Computed values

Formula & Space group & System & Theory & Remark & Result & lab value \\
\hline
α-Ti & P6$_{3}$/mmc & - & LAK & - & longitudinal acoustic velocity (v$_{L}$) 6.68 km s⁻¹; transverse speed of sound 3.67 km s⁻¹; Debye temperature 464 K & longitudinal speed of sound = 6.07 km/s (polycrystal, 295 K), transverse speed of sound = 3.12 km/s, Debye temperature = 430 K (approximate value) \\
KI & Fm$\bar{3}$m & - & vdW-DF3-opt2 & - & modulus of elasticity in shear (isotropic) 7.01 GPa; Young's modulus of a randomly oriented polycrystal 17.9 GPa; isotropic transverse contraction ratio 0.281; single-crystal elastic constant C11 35.4 GPa; single-crystal elastic constant C12 2.7 GPa; single-crystal elastic constant C13 2.7 GPa & shear modulus = 6 GPa, Young's modulus = 14 GPa, Poisson's ratio = 0.3, C11 = 26.7 GPa (single crystal, 293 K, ultrasonic), C12 = 4.3 GPa (cubic, single crystal, 298 K) \\
Eu2O2(SO4) & C2/c & - & RPBE & - & atomic volume 13 Å³/atom & volume = 12.36 Å³/atom (diffraction) \\
rock-salt BaS & - & on the r2SCAN+rVV10 structure & r²SCAN0 & - & computed band gap 4.0 eV & band gap = 3.81 eV (an indirect gap, at an unstated temperature) \\
CsCl-type CsBr & Pm$\bar{3}$m & on the r2SCAN+rVV10 structure & r²SCAN+rVV10 with independent particles and HSE06's gap & - & electronic dielectric constant 3.06 & electronic permittivity = 2.78 \\
YCd$_{4}$O(BO$_{3}$)$_{3}$ & Cm & on the r2SCAN structure & TASK & - & computed minimum direct band gap 3.99 eV & - \\
rock-salt CaS & Fm-3m & - & vdW-DF2 & - & zone-center transverse-optic mode frequency ω$_{TO}$ 210 1/cm & zone-centre TO phonon = 229 cm⁻¹ \\
euclase (BeAlSiO$_{4}$(OH)) & - & - & revPBE & - & compression modulus 137 GPa & bulk modulus = 159 GPa (euclase, single crystal, isothermal, pressure derivative assumed 4, static compression) \\
TmAu$_{2}$ & I4/mmm & - & MACE-MPA-0 (a learned potential that was trained on PBE), at its own relaxed structure and not DFT's & - & formation enthalpy -0.9 eV atom⁻¹ & - \\
SrGa$_{2}$S$_{4}$ & Fddd & - & r²SCAN+D4 & - & atomic volume 23 Å³/atom & - \\
cubic NiO & - & - & DFT-LDA & - & computed minimum direct band gap 0.74 eV & NiO (R-3m): band gap = 4.0 eV (powder, O K-edge x-ray emission and absorption) \\
B1 YSb & - & - & DFT (PBE) & - & formation enthalpy -1.2 eV atom⁻¹ & formation enthalpy = -249.3 kJ/mol, or -1.292 eV/atom (powder, high-temperature direct synthesis calorimetry) \\
chalcopyrite MnGeP$_{2}$ & - & - & OFR2 & - & spin moment per Mn atom 3.56 Bohr magnetons & - \\
stephanite (Ag$_{5}$SbS$_{4}$) & - & - & DFT (PBEsol) & - & atomic volume 20 Å³/atom & volume = 20.80 Å³/atom (diffraction) \\
Ba$_{2}$Cu$_{3}$O$_{4}$Cl$_{2}$ & I4/mmm & - & PBE+D3 & - & length of lattice vector a 5.531 Å; cell parameter along the c axis 13.795 Å & a = 5.519, c = 13.834 Å (single crystal, single-crystal X-ray diffraction) \\
Ce$_{15}$B$_{8}$N$_{25}$ & R$\bar{3}$c & - & DFT-LDA & - & net magnetization 0.0 μB per atom & - \\
half-Heusler ZrNiSn & F-43m & - & DFT (PBE) & - & compression modulus 122 GPa & - \\
rock-salt MgS & Fm$\bar{3}$m & - & HSE06+D3 & - & computed minimum direct band gap 5.28 eV & - \\
hexagonal YAlO$_{3}$ & P6$_{3}$/mmc & on the r2SCAN structure & CAM-B3LYP & - & computed minimum direct band gap 9.02 eV & - \\
MnP-type PtGe & - & - & PBE+D3 & - & length of lattice vector a 5.765 Å; lattice parameter b 3.706 Å; cell parameter along the c axis 6.098 Å & a = 5.719, b = 3.697, c = 6.084 Å (diffraction, on the paper's own axes) \\
BiTeI & P3m1 & - & r²SCAN-L & - & atomic volume 41 Å³/atom & - \\
Cs$_{4}$Ge(P$_{2}$Se$_{6}$)$_{2}$ & Pca2$_{1}$ & - & PBE0 & it relaxed far from the starting structure & computed minimum direct band gap 3.20 eV & - \\
CsAg5Te3 & P42/mnm & - & HSE06+D3 & - & formation enthalpy -0.4 eV atom⁻¹ & - \\
Yb$_{2}$Ni$_{12}$P$_{7}$ & P$\bar{6}$ & - & DFT-LDA & - & length of lattice vector a 8.860 Å; cell parameter along the c axis 3.567 Å & a = 9.051, c = 3.658 Å (diffraction) \\